Computed values

- HfTiO4 (space group P21), (001) surface, 15.1 Å film: DFT-PBEsol calculated direct band gap 2.621 eV
- SnSiO₄ (space group No. 65): PBE0@PBE calculated direct band gap 4.851 eV
- tantalum(V) oxide (Ta₂O₅) (space group No. 65), (110) slab, 7.4 Å thick film: DFT-PBEsol calculated direct band gap 3.428 eV [observed: bulk Ta2O5 (Amm2): band gap 4.0 eV (powder, diffuse reflectance)]
- magnesium dioxide (MgO₂) (space group No. 166), (112̄0) slab, 6.3 Å thick film: DFT-PBE calculated direct band gap 2.452 eV [observed: MgO2 (Pa-3): optical gap 4.41 eV (nanostructure, UV-Vis absorption)]
- MgS2 (space group R-3m): DFT-HSE06 calculated direct band gap 2.229 eV
- Cu2GaBS4 (space group I-4): PBE+D3(BJ) calculated direct band gap 1.740 eV
- CdHgSeTe (space group R3m), (11-20) surface, 8.9 Å film: AM05 calculated direct band gap 1.068 eV
- Cs₂LiVS₄(100) slab (space group No. 70), 5.8 Å thick film: DFT-PBE (remark: doubtful: the gap is so narrow that the bands may be crossed or inverted) calculated direct band gap 0.038 eV
- MgSnO2 (space group P21/m): HSE06+D3(BJ) calculated direct band gap 3.105 eV
- cristobalite-type boron arsenate(100) slab, 9.0 Å thick film: HSE06@PBE calculated direct band gap 5.000 eV
- cubic diamond (carbon), (111) slab, 18.5 Å slab, dangling bonds saturated with H: SCC-DFTB+LJ (tight binding) calculated direct band gap 7.008 eV [observed: bulk C (diamond, Fd-3m): smallest direct gap 7.3 eV]
- Sc₃AlN₄(010) slab (space group No. 12), 7.7 Å thick film: r2SCAN+D3(BJ) calculated direct band gap 0.890 eV
- ST12 germanium(001) slab, 5.3 Å slab, dangling bonds saturated with H: HSE06@PBE calculated direct band gap 2.736 eV
- CdZnTe₂(112̄0) slab (space group No. 156), 6.7 Å thick film: PBE+D3 calculated direct band gap 1.927 eV
- α-germanium(II) telluride(112̄0) slab, 6.2 Å thick film: HSE06@PBE calculated direct band gap 1.045 eV
- Pb4SnS2Te3 (space group R-3m), (11-20) surface, 8.8 Å film: HSE03 calculated direct band gap 1.537 eV
- In₂TeSe (space group No. 8), isolated sheet, 2L: rev-vdW-DF2 calculated direct band gap 0.893 eV
- YScInN₃(110) slab (space group No. 107), 7.1 Å thick film: DFT-PBE calculated direct band gap 0.757 eV
- hafnium zirconate (HfZrO₄) (space group No. 59), (100) slab, 8.9 Å thick film: r2SCAN+D3(BJ) calculated direct band gap 3.641 eV
- Al₄SiO₈ (space group No. 12): RPBE calculated direct band gap 4.728 eV [observed: Al4SiO8 (mullite, Pbam): band gap 7.7 eV (single crystal, electron energy loss)]
- Sb₂SeTe₂ (space group No. 160): vdW-DF-C09 (remark: doubtful: the gap is so narrow that the bands may be crossed or inverted) calculated direct band gap 0.161 eV [observed: Sb2SeTe2 (alloy, R-3m): band gap 0.42 eV (98 K, FTIR)]
- GaAl₂P₂As(010) slab (space group No. 44), 5.9 Å thick film: DFT-PBEsol calculated direct band gap 0.719 eV
- zinc-blende BP (space group F-43m), (110) surface, 6.4 Å film: HSE06@PBE calculated direct band gap 2.344 eV [observed: BP (F-43m): smallest direct gap 4.25 eV (film, photo- and electroreflectance)]
- Cd3Se2Te (space group P3m1), (11-20) surface, 6.7 Å film: DFT (LDA) calculated direct band gap 1.356 eV